Calculated properties

Crystal, Space group, System, Theory, Remark, Result, experimental value
TiTa3N4, P-6m2, -, PBEsol, -, volume 10.4 Å³/atom, -
SbAsV2O8, "P2, #3", -, HSE06, -, density 3.403 g/cm³; mean distance to the nearest neighbour 1.721 Å; lattice constant a 5.289 Å; lattice constant b 5.949 Å; lattice constant c 6.657 Å; β of the conventional cell 96.47 °, -
Cl3F, "Cmc21, #36", at 2 GPa, HSE06+D3, -, volume 22.5 Å³/atom, -
copper(I) phosphate (Cu3PO4), "P-3m1, #164", -, HSE06+D3(BJ), -, computed smallest direct gap 2.409 eV, -
Cu2S3, Fdd2, -, PBEsol, -, energy of formation -0.09 eV/atom, -
IrRh2, "I4/mmm, #139", -, LDA, -, "resistivity times mean free path, ρλ (in the basal plane) 3.639 10⁻¹⁶ Ω m²; resistivity times mean free path, ρλ (along c) 4.311 10⁻¹⁶ Ω m²", -
K2Se, Pnma, -, r2SCAN, -, density 2.553 g/cm³; mean distance to the nearest neighbour 3.266 Å; lattice constant a 8.229 Å; lattice constant b 5.036 Å; lattice constant c 9.866 Å; mean distance from the Se site to its 7 nearest neighbours 3.316 Å, "K2Se (cubic, Fm-3m): density = 2.29 g/cm³ (298 K)"
Nb5Cu, P4/mmm, -, LDA, -, volume 16.2 Å³/atom, -
SrZnGaGe2, "I-4m2, #119", -, r2SCAN, without LO-TO splitting, top optical phonon 217 cm-1, -
AuBrCl, P21/m, -, rVV10, -, energy of formation -0.35 eV/atom, -
ZnInGaSe3Te, P1, -, r2SCAN, -, volume 27.8 Å³/atom, -
NaBeP, "P-6m2, #187", -, HSE06, -, volume 17.3 Å³/atom, -
TiPt3S6Te2, "P3m1, #156", -, rVV10, -, density of states within about 0.4 eV of the Fermi level 0.716 states/eV per atom; spin polarisation near the Fermi level 6.23 %; largest spin moment on one atom 0.246 μB, -
barium dititanate (BaTi2O5), "C2, #5", -, PBEsol, -, volume 12.5 Å³/atom, "volume = 12.70 Å³/atom (293 K, diffraction)"
Ca4Ru, "Pm-3m, #221", -, HSE06, -, bulk modulus 29 GPa, -
D019 Mn3Ge, -, under uniaxial strain of -2.25% in the [0001] direction, r2SCAN, -, lattice constant a 5.474 Å; lattice constant c 4.285 Å; density 7.093 g/cm³; mean distance to the nearest neighbour 2.649 Å; shortest distance from Mn to its first shell of neighbours 2.649 Å; longest distance from Mn to its first shell of neighbours 2.774 Å, "unstrained Mn3Ge (hexagonal DO19, P63/mmc): a = 5.36, c = 4.32 Å"
NaLiCu2Br4, I222, -, HSE06, -, computed band gap 3.64 eV, -
Ba2AgCu2, "R-3m, #166", -, r2SCAN, -, computed band gap 0.00 eV, -
tin monoxide (SnO), "Pmn21, #31", -, r²SCAN+rVV10, -, lattice constant a 3.313 Å; lattice constant b 5.774 Å; lattice constant c 3.951 Å; density 5.920 g/cm³; mean distance to the nearest neighbour 2.125 Å, SnO (P4/nmm): density = 6.45 g/cm³ (given as specific gravity)
PbSi3CGe3, "Pmm2, #25", "ε_biax = +3.6% in the (100) plane, all other strains zero", vdW-DF3-opt2, -, computed band gap 0.00 eV, -
Sc2Co4BCSi2, "Amm2, #38", -, HSE06, -, bulk modulus 209 GPa, -
Pb7Se6Te, R3m, -, r2SCAN, -, density 6.213 g/cm³; mean distance to the nearest neighbour 2.869 Å; lattice constant a 4.210 Å; lattice constant c 107.2 Å; mean distance from the Pb site to its 4 nearest neighbours 3.047 Å, -
LiAl2, "Fm-3m, #225", -, PBEsol, -, volume 17.5 Å³/atom, -
Mg2CdO3, "P-3m1, #164", -, LDA, -, volume 10.2 Å³/atom, -